1. CrN [P63/mmc]: PET-OMat-S (machine-learned potential) volume per atom 8.1 Å^3/atom [experimental value: CrN (Fm-3m): volume 8.92 Å³/atom (diffraction)]
2. gallium indium oxide GaInO3 [R3c, rhombohedral]: DFT-PBEsol volume per atom 11.1 Å^3/atom [experimental value: GaInO3 (P63/mmc): volume 11.42 Å³/atom (diffraction)]
3. Cu [Fm-3m]: vdW-DF-C09 volume per atom 11.3 Å^3/atom [experimental value: volume 11.83 Å³/atom (diffraction)]
4. intermetallic Co5Cu [P-6m2, hexagonal]: SevenNet-0 (machine-learned potential) volume per atom 11.0 Å^3/atom
5. barium tantalum osmium oxide Ba2TaOsO6 [P4/mmm, tetragonal]: DFT-r2SCAN volume per atom 13.5 Å^3/atom
6. Cu2ZnSnSe4 [I-42m], -1.6% biaxial strain in the (001) plane: DFT-PBEsol volume per atom 22.5 Å^3/atom [experimental value: unstrained Cu2ZnSnSe4 (I-42m): volume 22.93 Å³/atom (diffraction)]
7. indium aluminum nitride In2AlN3 [Immm, orthorhombic]: DFT (LDA) volume per atom 11.1 Å^3/atom
8. Hg1 Se2 Te2 Zn3 [Pmm2, orthorhombic], (001) biaxial strain, ε = +0.5%: PET-OMat-S (machine-learned potential) volume per atom 28.4 Å^3/atom
9. As1 B6 N5 [Cm, monoclinic], 8 GPa: PET-MAD-S 1.6 (machine-learned potential) volume per atom 6.9 Å^3/atom
10. Hf1 O8 Si3 [Fmm2, orthorhombic], 3 GPa: PET-OMat-S+D3(BJ) (machine-learned potential) volume per atom 20.0 Å^3/atom
11. IrAl3 [R-3m], -1.6% uniaxial strain along [1-100]: PET-OMAD-S (machine-learned potential) volume per atom 15.1 Å^3/atom
12. Cl1 Cs1 F1 Rb1 [P4mm, tetragonal]: vdW-DF-cx volume per atom 33.6 Å^3/atom
13. Be1 Ge1 Sb2 [R3m, rhombohedral]: DFT (LDA) volume per atom 24.2 Å^3/atom
14. ZnHgSTe [R3m]: DFT-PBE volume per atom 28.4 Å^3/atom
15. yttrium iron sulfide YFeS3 [Pm-3m, cubic]: DFT-PBEsol volume per atom 17.7 Å^3/atom
16. AlGa3O6 [R3]: DFT (LDA) volume per atom 9.2 Å^3/atom
17. Tc2Al [I4/mmm]: PET-OMAD-S (machine-learned potential) volume per atom 13.8 Å^3/atom
18. TlBiS2 [R-3m], at 1 GPa: MACE-MPA-0 (machine-learned potential) volume per atom 27.4 Å^3/atom [experimental value: TlBiS2 (R-3m) at ambient pressure: volume 26.59 Å³/atom (295 K, diffraction)]
19. Ca1 Hf1 I2 O2 [P4mm, tetragonal], 2 GPa: PBE+D3(BJ) volume per atom 20.7 Å^3/atom
20. intermetallic CoNiCuIn [F-43m, cubic]: DFT-r2SCAN (remark: doubtful) volume per atom 13.4 Å^3/atom
21. CO2 (carbon dioxide) [C2, monoclinic], (001) biaxial strain, ε = -3%: DFT-PBEsol volume per atom 8.9 Å^3/atom [experimental value: unstrained CO2 (Pa-3): volume 14.82 Å³/atom (150 K, diffraction)]
22. titanium platinum silicide Ti3PtSi4 [Pm, monoclinic], uniaxial strain ∥ [001]: -4.5%: MACE-MPA-0 (machine-learned potential) volume per atom 14.4 Å^3/atom
23. Nb (niobium) [Fm-3m, cubic]: DFT-PBEsol volume per atom 18.1 Å^3/atom [experimental value: Nb (Im-3m): volume 18.07 Å³/atom (diffraction)]
24. L12 Pt3Ag [Pm-3m, cubic], (110) biaxial strain, ε = +0.5%: EAM (force field) volume per atom 15.1 Å^3/atom [experimental value: unstrained Pt3Ag (Pm-3m): volume 14.83 Å³/atom (diffraction)]
25. intermetallic Cs5Sr2Bi3 [I4/mmm, tetragonal]: DFT-PBEsol volume per atom 49.1 Å^3/atom
26. Pb2Al [I4/mmm]: PET-OMat-S (machine-learned potential) volume per atom 27.9 Å^3/atom
27. trigonal selenium [P3221, trigonal]: PBE+D3(BJ) volume per atom 24.4 Å^3/atom [experimental value: volume 27.10 Å³/atom (diffraction)]
28. Cd2 Se1 Te1 [C222, orthorhombic], P-4m2 site ordering: DFT-r2SCAN volume per atom 32.0 Å^3/atom
29. bismuth titanium oxide BiTiO3 [Pm-3m, cubic]: revTPSS volume per atom 12.3 Å^3/atom
30. ZnSiO3 (zinc metasilicate) [R32, rhombohedral], uniaxial strain ∥ [11-20]: +4.5%: DFT-PBEsol volume per atom 9.1 Å^3/atom [experimental value: unstrained ZnSiO3 (C2/c): volume 11.05 Å³/atom (diffraction)]
31. Bi2Te3 [R-3m]: PBE+D3(BJ) volume per atom 33.6 Å^3/atom [experimental value: volume 33.87 Å³/atom (diffraction)]
32. LiAgGa2O4 [P3m1], +2.4% uniaxial strain along [0001]: PET-OMAD-S+D3(BJ) (machine-learned potential) volume per atom 11.8 Å^3/atom